Simulation summary

compound  symmetry  case  functional  remark  result  experiment
zinc-blende AlAs  F-43m  -3% biaxial strain in the (001) plane  GFN1-xTB (tight binding)  -  cell volume per atom 21.1 Å³/atom  unstrained AlAs (F-43m): volume 22.67 Å³/atom (diffraction)
Sn2Ge5Si  No. 160  -  DFT (PBE)  -  cell volume per atom 26.4 Å³/atom  -
CuAuRe2O8  No. 82  -  DFT (PBEsol)  -  cell volume per atom 12.9 Å³/atom  -
CdCl2  No. 166  -  r2SCAN+D3(BJ)-ATM  -  cell volume per atom 25.0 Å³/atom  volume 24.94 Å³/atom (diffraction)
AgCuO  No. 67  -  DFT (PBE)  -  cell volume per atom 15.7 Å³/atom  -
hcp Mg  P63/mmc  -  DFT (PBE)  -  a 3.193 Å; lattice parameter c 5.182 Å; ρ 1.764 g/cm3; mean nearest-neighbour (NN) spacing 3.180 Å; shortest Mg nearest-neighbor distance 3.180 Å  a = 3.202 Å (hexagonal), density 1746 kg/m³ (293 K)
MgBr2  No. 166  -  PBE+D3(BJ)  -  calculated minimum direct band gap 4.396 eV  MgBr2 (P-3m1): band gap 8.2 eV
MnS  No. 36  -  DFT (r2SCAN)  -  calculated band gap 2.11 eV  -
VSTe  No. 164  -  PBE+D3(BJ)  -  ρ 5.775 g/cm3; mean nearest-neighbour (NN) spacing 2.451 Å; a 3.351 Å; lattice parameter c 12.45 Å; average of the 6 shortest interatomic distances from the V site 2.514 Å  -
TaVO5  No. 31  under biaxial strain of +1.6% in the (010) plane  PET-OMAD-S+D3(BJ) (machine-learned potential)  -  cell volume per atom 13.0 Å³/atom  unstrained TaVO5 (Pnma): volume 16.19 Å³/atom (diffraction)
Ir3Co5  No. 42  under biaxial strain of -3.6% in the (100) plane  DFT (PBEsol)  doubtful  magnetization M 0.90 μB/atom  -
CrPC  R-3m  at 1 GPa  vdW-DF-C09  -  N(E) within ~0.2 eV of EF 0.689 states/eV per atom  -